Simulation summary

Compound	Space group	Case	Theory	Result	expt.
RuGa₂	Fddd	-	r2SCAN meta-GGA	a-axis length 4.727 Å; b-axis lattice constant 8.187 Å; c-axis lattice parameter 8.681 Å; volumetric mass density 9.511 g/cm3; mean distance to the closest neighbouring atom 2.558 Å; closest atom–atom distance 2.558 Å	a = 8.19, c = 8.712 Å (orthorhombic TiSi2 type, ceramic, powder XRD, on the paper's own axes)
Mg₅In₂Sn₂(001) slab	C2/m	slab thickness = 6.2 Å	r2SCAN meta-GGA	mean distance to the closest neighbouring atom 3.075 Å; z_max − z_min of the slab's atomic positions 5.251 Å; closest atom–atom distance 3.037 Å	-
Li₄Bi₄SeS₃	Cm	-	PET-OMAD-S+D3(BJ) (machine-learned potential)	volume 22.3 Å^3/atom	-
AgAl	P4/nmm	-	DFT (PBEsol)	DOS near EF (about ±0.2 eV) 0.349 states/eV per atom	-
V₅Ru₂Fe	I4/mmm	-	SevenNet-0 (machine-learned potential)	arithmetic mean of the Voigt and Reuss shear moduli 48.57 GPa; polycrystalline Young's modulus (Hill) 134.6 GPa; C11 258.3 GPa; C12 145.2 GPa; C13 176.8 GPa; C33 261.9 GPa	-
Cd₂ZnS₂Se	Cmc2₁	-	MACE-MPA-0 (machine-learned potential)	E_form -0.69 eV atom⁻¹	-
Ti₂Rh(001) slab	Cmcm	slab thickness = 10.9 Å	r2SCAN meta-GGA	DOS near EF (about ±0.2 eV) 1.068 states/eV per atom	-
SrMoF₆	Fm-3m	neutral Sr vacancy defect, 32 atoms/cell	r2SCAN+rVV10	spin polarisation near the Fermi level 99.76 %; net spin magnetisation per cell 6 μB; highest spin magnetic moment among all atomic sites 1.381 μB	-